{"compound": "Ni₃PdC", "space_group": "Pm3̄m", "method": "rSCAN", "calculated E_gap [eV]": 0.00}
{"compound": "RuPb₂", "space_group": "I4/mcm", "system": "pressure: 6 GPa", "method": "DFT-HSE06", "calculated E_gap [eV]": 0.00}
{"compound": "ordered Sn₀.₄Ge₀.₆Se₀.₂Te₀.₈", "space_group": "R3m", "method": "B3LYP", "calculated E_gap [eV]": 1.18}
{"compound": "ordered ZnS₀.₄Se₀.₆", "space_group": "Imm2", "system": "+1.2% axial strain in the [010] direction", "method": "DFT-r2SCAN", "calculated E_gap [eV]": 2.05, "measured": "ZnS0.4Se0.6 (alloy, F-43m): band gap 2.83 eV (film, optical transmittance)"}
{"compound": "Ti₃Ru₄Cu", "space_group": "Pmmm", "system": "keeping the Ti₃Ru₄Al lattice", "method": "vdW-DF3-opt1", "calculated E_gap [eV]": 0.00}
{"compound": "WAlO₄", "space_group": "Cmmm", "system": "+2% biaxial strain parallel to (001), zero out-of-plane strain", "method": "DFT-PBEsol", "calculated E_gap [eV]": 0.00}
{"compound": "Ti₂Pt₂PbSi", "space_group": "R3m", "method": "DFT-HSE06", "calculated E_gap [eV]": 1.09}
{"compound": "Cd2Zn2S3Te", "space_group": "Amm2", "system": "at 4 GPa", "method": "HISS", "calculated E_gap [eV]": 1.54}
{"compound": "CuAl₂Se₄", "space_group": "I4̄2m", "method": "DFT-HSE06", "calculated E_gap [eV]": 0.00}
{"compound": "HfZrSiP", "space_group": "R3m", "method": "HISS", "calculated E_gap [eV]": 0.00}
{"compound": "ScInSb2S6", "space_group": "R3m", "system": "+3% biaxial strain in the (0001) plane, other dimensions held", "method": "GW (G0W0 from PBEsol)", "calculated E_gap [eV]": 1.03}
{"compound": "rock-salt VC", "system": "shear strain of +2.25% between the [110] and [001] directions", "method": "PBEsol+DMFT", "calculated E_gap [eV]": 0.00, "measured": "unstrained VC (NaCl type, Fm-3m): band gap 0 eV (a metal, no gap)"}
{"compound": "FrYSe₂", "space_group": "R3̄m", "system": "-1.6% axial strain in the [112̄0] direction", "method": "DFT-HSE06", "calculated E_gap [eV]": 2.57}
{"compound": "CsPbBr3", "space_group": "R-3c", "method": "DFT-PBEsol", "calculated E_gap [eV]": 1.76}
{"compound": "BeAg2SnTe4", "space_group": "I-42m", "method": "DFT (LDA)", "calculated E_gap [eV]": 0.00}
{"compound": "SrPb₄Se₂S₃", "space_group": "Immm", "method": "HISS", "calculated E_gap [eV]": 1.59}
{"compound": "GaAl₂As₂Bi", "space_group": "Cm", "method": "DFT-HSE06", "calculated E_gap [eV]": 0.85}
{"compound": "In₂GaN₃", "space_group": "P3m1", "method": "DFT (LDA)", "remark": "doubtful: the gap is so narrow that the bands may be crossed or inverted", "calculated E_gap [eV]": 0.02}
{"compound": "Rb₃TeF", "space_group": "Pm3̄m", "system": "+2% biaxial strain parallel to (001)", "method": "AM05", "calculated E_gap [eV]": 1.96}
{"compound": "ZrTiClF₅", "space_group": "I4mm", "method": "DFT-HSE06", "remark": "not the ground state", "calculated E_gap [eV]": 1.96}
{"compound": "Sr₂AuSb", "space_group": "Fm3̄m", "method": "DFT-HSE06", "calculated E_gap [eV]": 0.87}
{"compound": "La₂AsTe", "space_group": "R3̄m", "system": "+1% biaxial strain parallel to (112̄0)", "method": "DFT (LDA)", "calculated E_gap [eV]": 0.00}
{"compound": "Zr₂Al₃", "space_group": "P4/m", "method": "HISS+SOC", "calculated E_gap [eV]": 0.00}
{"compound": "ordered Cd₀.₂Hg₀.₈Se₀.₂Te₀.₈", "space_group": "R3m", "system": "+1.5% biaxial strain parallel to (112̄0)", "method": "HSE12s", "calculated E_gap [eV]": 0.00}